Cu2ZrRuO6 [Pmn21] | r2SCAN | net spin moment 0.00 μB per atom
Zr3N4 [Fd-3m] | r2SCAN | average volume per atom 13.6 A^3/atom [experiment: Zr3N4 (I-43d): volume 10.94 Å³/atom (diffraction)]
TiMnSn$_4$ [No. 180] | r2SCAN | mass density 7.33 g/cm3 | energy above the convex hull of competing phases 36 meV/atom | crystal binding energy relative to isolated atoms 3.60 eV per atom | total density of states (TDOS) at E$_F$ 0.43 per eV per atom
TaN [No. 194] | r2SCAN | net spin moment 0.00 μB per atom
pseudobrookite-type Ga$_2$TiO$_5$, (011) face, different surface termination | r2SCAN (remark: may be polar) | surface energy σ 1.44 J m⁻²
La$_2$VO$_5$ [No. 62] | r2SCAN+U | mass density 5.52 g/cm3 | energy above the convex hull of competing phases 7 meV/atom
Li$_2$TaO$_3$ [No. 11] | r2SCAN | calculated VBM–CBM gap 0.65 eV
LaTi$_3$O$_6$ [No. 15] | r2SCAN+U | average volume per atom 12.1 A^3/atom
Ba$_2$SnMo$_2$N$_4$ [No. 2] | r2SCAN (remark: the magnetic order is undecided) | maximum atomic magnetic moment μ$_{max}$ 0.05 μB | μ_0M_s 0.00 T | magnitude of the spin polarization at the Fermi level 7 %
CoNi$_6$Zn [No. 225] | PBEsol | average volume per atom 10.6 A^3/atom
beta-Be$_3$N$_2$ | HSE06 | calculated VBM–CBM gap 4.64 eV [experiment: Be3N2 (Ia-3): band gap 3.8 eV (film, ellipsometry)]
FeRhO3 [P63/mmc] | HSE06 | calculated minimum direct band gap 2.26 eV | mass density 6.44 g/cm3 | energy above the convex hull of competing phases 24 meV/atom
Li$_2$Zn$_3$P$_2$H$_2$ [No. 166] | r2SCAN | formation enthalpy -0.30 eV per atom
CuV$_2$Se$_4$ [No. 227] | r2SCAN | net spin moment 0.44 μB per atom
ordered MnSn$_{0.5}$Ge$_{0.5}$ [No. 187] | r2SCAN | average volume per atom 18.4 A^3/atom
NiHf$_2$N$_3$ [No. 12] | r2SCAN (remark: the magnetic order is undecided) | net spin moment 0.17 μB per atom